First-principles data

[HSEsol] KI (space group Fm-3m) (remark: without LO-TO splitting): ω_max(Γ) = 99 1/cm [observed: KI (Fm-3m): highest zone-centre phonon = 101 cm⁻¹ (film, far-infrared transmission)]
[B3LYP] ZrSnS3 (space group Pnma) (remark: it relaxed far from the starting structure; without LO-TO splitting): ω_max(Γ) = 324 1/cm [observed: highest zone-centre phonon = 331.5 cm⁻¹ (single crystal, 5 K, Raman)]
[rev-vdW-DF2] CaO (remark: without LO-TO splitting): ω_max(Γ) = 277 1/cm [observed: highest zone-centre phonon = 311 cm⁻¹]
[SCAN] α-CsCl (remark: without LO-TO splitting): ω_max(Γ) = 98 1/cm [observed: CsCl (Pm-3m): highest zone-centre phonon = 101 cm⁻¹ (film, far-infrared transmission)]
[PET-OMat, harmonic, on a structure that the potential relaxed and DFT didn't] Cs2SnI6 (space group Fm-3m) (remark: without LO-TO splitting): ω_max(Γ) = 147 1/cm
[r²SCAN0] chalcopyrite ZnSnP2 (space group I-42d) (remark: without LO-TO splitting): ω_max(Γ) = 372 1/cm
[RPBE] fluorite-type SrCl2 (remark: without LO-TO splitting): ω_max(Γ) = 159 1/cm
[rev-vdW-DF2] cubic Cs2NaFeCl6 (remark: without LO-TO splitting): ω_max(Γ) = 280 1/cm [observed: highest zone-centre phonon = 299.7 cm⁻¹ (single crystal, 110 K, polarised Raman scattering)]
[B3LYP] zinc-blende CuCl (space group F-43m) (remark: without LO-TO splitting): ω_max(Γ) = 124 1/cm [observed: highest zone-centre phonon = 166 cm⁻¹ (4.2 K, inelastic neutron scattering)]
[r²SCANh] KPb2Cl5 (space group P21/c) (remark: it relaxed far from the starting structure; without LO-TO splitting): ω_max(Γ) = 217 1/cm
[RPBE] 3R-CuFeO2 (remark: without LO-TO splitting): ω_max(Γ) = 602 1/cm [observed: highest zone-centre phonon = 692 cm⁻¹ (delafossite 3R rhombohedral, single crystal, 300 K, polarized micro-Raman)]
[RPBE] perovskite KCoF3 (space group Pm-3m) (remark: without LO-TO splitting): ω_max(Γ) = 326 1/cm [observed: highest zone-centre phonon = 423 cm⁻¹ (at room temperature, by infrared reflectivity, on a single crystal)]